Simulation summary

formula; symmetry; system; theory; remark; magnetic moment per atom [μB/atom]; experiment
RuPtCoNi2Al3; R3m, rhombohedral; m/n superlattice, m = 1, n = 1; vdW-DF-cx; -; 0.21; -
MgFePt2; Pmmm, orthorhombic; -; MS-PBEl; -; 0.93; -
CrFeIr6; P4/mmm, tetragonal; m/n superlattice, m = 1, n = 1; HSE06; -; 0.61; -
NdGa2Sb; P4/mmm, tetragonal; -; r²SCAN; -; 0.81; -
LuCrO4; I41/amd, tetragonal; -; mTASK; -; 0.17; -
NpGa2; P6/mmm, hexagonal; -; r2SCAN-L; -; 1.27; -
FeCl2; -; freestanding sheet, bilayer, parallel stacking, Cl over Cl; LDA; -; 1.33; -
SrCoPdGa; Pmm2, orthorhombic; m/n superlattice, m = 1, n = 1; PBEsol; -; 0.24; -
CaMnO2; P4/mmm, tetragonal; m/n superlattice, m = 1, n = 1; PBE0; not the ground state; 1.25; -
Ni2Pd2Au; Pmmm, orthorhombic; m/n superlattice, m = 1, n = 1; MS-B86bl; -; 0.46; -
FeCo2Ir2ZnGa2; P4/mmm, tetragonal; m/n superlattice, m = 2, n = 2; LDA; -; 0.57; -
MgMnSe2; P4/mmm, tetragonal; m/n superlattice, m = 3, n = 3; r²SCAN; not the ground state; 1.25; -
GdZn2Ge2; I4/mmm; -; PBEsol; -; 1.39; -
Co2NiPtCu6; Pm, monoclinic; -; r²SCAN; -; 0.35; -
Ni2Cu; P-3m1, trigonal; -; OFR2; -; 0.32; -
FePdNi2; P4/mmm, tetragonal; -; WC; -; 1.16; -
InCrFBr2; P4/mmm, tetragonal; -; HSE06; -; 0.80; -
FeReAu2Ga4; Pmm2, orthorhombic; m/n superlattice, m = 1, n = 1; HISS; -; 0.28; -
Ti2ZnCdMg4; P4/mmm, tetragonal; m/n superlattice, m = 1, n = 1; r²SCAN; not the ground state; 0.28; -
Mn2SSe2; -; sheet, two layers, turned 180°, Se over Se; SOGGA; -; 1.56; -
V4MoWMnFe; Pm, monoclinic; m/n superlattice, m = 2, n = 2; PBEsol; -; 0.00; -
MnCo2Sn; Fm-3m; -; WC; -; 1.26; saturation moment per atom 1.27 μB (saturation magnetisation)
NbVSe4; R3m, rhombohedral; m/n superlattice, m = 2, n = 2; rev-vdW-DF2; -; 0.12; -
Sc2Co3Ir3B4; P6/mmm; 1 + 1 superlattice; PBEsol; -; 0.05; -
Gd2VAsO8; Pmma, orthorhombic; m/n superlattice, m = 2, n = 2; HSE06; -; 1.17; -
Co2CuSn; Amm2, orthorhombic; -; LDA; -; 0.22; -
Mo2CoNi; I4/mmm, tetragonal; -; HSE06; -; 0.24; -
KGdS2; R-3m; -; HSE06; -; 1.75; -
Hf2TaNbMn4; P4/mmm, tetragonal; m/n superlattice, m = 1, n = 1; PBEsol; -; 0.10; -
FeCo2Pt2Pd3; P4/nmm, tetragonal; m/n superlattice, m = 2, n = 2; SOGGA; -; 1.00; -
MnCo2Al4; P4/mmm, tetragonal; -; PBEsol; not the ground state; 0.20; -
AlCo2; Fd-3m, cubic; -; LDA; -; 0.62; -